| Crystal | Symmetry | Functional | Remark | Formation energy per atom [eV/atom] | experimental value |
|---|---|---|---|---|---|
| In4NP2As | Cm, #8 | DFT (r2SCAN) | - | -0.20 | - |
| LiSrP | P-6m2, #187 | PET-OMat-S (machine-learned potential) | - | -0.91 | - |
| WRh6Sn | P4/mmm, #123 | DFT (PBEsol) | - | -0.33 | - |
| AgGa2SbTe2 | I-4m2, #119 | DFT (r2SCAN) | - | -0.28 | - |
| Cd3HgS4 | P-43m | DFT (PBEsol) | - | -0.51 | - |
| Mg3CdSe2Te2 | R3m, #160 | PET-MAD-S 1.6 (machine-learned potential) | - | -1.09 | - |
| In3AlO6 | R3, #146 | DFT (r2SCAN) | - | -2.15 | - |
| V4Ir6AlIn | I4/mmm | SCAN | doubtful: it includes the strain energy of another functional's geometry | -0.63 | - |
| Rb3ScBr6 | R-3, #148 | DFT (PBEsol) | - | -1.90 | - |
| K2BeO2 | I4/mmm, #139 | DFT (PBEsol) | - | -1.77 | - |
| RaPbWO6 | P312, #149 | DFT (PBEsol) | - | -1.97 | - |
| strontium orthoplumbate (Sr2PbO4) | P21/m, #11 | hybrid DFT (HSE06) | - | -1.87 | Sr2PbO4 (Pbam): formation enthalpy = -1565 kJ/mol (powder, 298.15 K, isoperibol solution calorimetry in 6M HCl) |
| Zn2Ga2Sn2BiSb5 | C2, #5 | DFT (LDA) | doubtful: it includes the strain energy of another functional's geometry | 0.01 | - |
| L12 AlCu3 | - | RPA@PBEsol | doubtful: it includes the strain energy of another functional's geometry | -0.19 | AlCu3 (phase not stated): formation enthalpy = -0.182 eV/atom (298 K) |
| Sr4CdHgAs4 | Cm, #8 | hybrid DFT (HSE06) | - | -1.05 | - |
| Pt2Zn2Ge | P-3m1 | r2SCAN+SOC | - | -0.38 | - |
| ZnAg2SnTe4 | I-42m, #121 | r2SCAN+rVV10 | - | -0.21 | - |
| AuBiIn | F-43m | BEEF-vdW | - | -0.03 | - |
| FeGaGe | F-43m, #216 | RPA@PBEsol | doubtful: it includes the strain energy of another functional's geometry | 0.09 | - |
| Sr2ScLaIr | P4/mmm, #123 | r2SCAN-L | - | 0.01 | - |
| PoAlGaSe4 | I-4 | r2SCAN+D4 | - | -0.65 | - |
| Rh2CuIn3 | Cmmm | DFT (r2SCAN) | - | -0.32 | - |
| La2InSi | P4/mmm, #123 | r2SCAN+D3(BJ) | - | -0.64 | - |
| P4SeTe5 | C2/m, #12 | r2SCAN+SOC | doubtful: it includes the strain energy of another functional's geometry | 0.21 | - |
| PbBeSnTe3 | Imm2, #44 | hybrid DFT (HSE06) | doubtful: it includes the strain energy of another functional's geometry | -0.13 | - |
| magnesium hexafluorotitanate (MgTiF6) | R-3, #148 | DFT (r2SCAN) | - | -3.77 | - |
| Zr3WSi2 | Fmm2, #42 | TM | - | -0.72 | - |
| alpha-NaFeO2-type SrHfN2 | R-3m, #166 | DFT (PBEsol) | - | -1.55 | - |
| HfNbV2C4 | Pmm2, #25 | DFT (PBEsol) | - | -0.59 | - |
| Re2CoAl3 | P4/mmm, #123 | DFT (PBEsol) | - | -0.17 | - |
| Mg2YPd2 | I4/mmm, #139 | hybrid DFT (HSE06) | - | -0.74 | - |
| Na4LiInO4 | C2, #5 | r2SCAN+D3(BJ)-ATM | doubtful: it includes the strain energy of another functional's geometry | -1.56 | - |